1. KCdSb [P4/nmm], -1.5% uniaxial strain along [110]: DFT (r2SCAN) mean ε_trans 0.446 %
2. yttrium orthoaluminate [Imma]: SevenNet-0 (machine-learned potential) K_0 182 GPa [experimental value: YAlO3 (Pnma): bulk modulus = 204 GPa (room-temperature measured value quoted from Poirier)]
3. RuCo3NiSi10 [Cm], at 12 GPa: r²SCAN+rVV10 mean density of states in a window of roughly ±0.4 eV centred on E_F 0.301 states/eV per atom
4. potassium hexafluoromolybdate(III) [Fm-3m]: DFT (r2SCAN) (remark: doubtful) maximum atom-resolved spin moment 1.691 μB
5. MgCdZn2O4 [Pm]: HSE06@PBE calculated energy band gap 2.43 eV
6. TiMo3Se4Te4 [P3m1], -2% biaxial strain in the (0001) plane: PBE+D3(BJ) length of lattice vector a 3.340 Å, unit-cell edge length c 26.55 Å, ρ 7.525 g/cm³, mean nearest-neighbour (NN) spacing 2.601 Å, shortest Se nearest-neighbour distance 2.496 Å, longest Se–X distance (X = first-shell neighbor) 2.539 Å
7. CuSbF2I2 [P4mm]: PBE+D3(BJ) enthalpy of formation -1.13 eV/atom
8. SrFeOS [Pmmm]: PET-OMat-S (machine-learned potential) (remark: doubtful: it relaxed to a cell whose proportions differ from the given one's by over 8%) minimum optical phonon frequency ω_min at the Γ point (imaginary modes negative) -149.2 cm⁻¹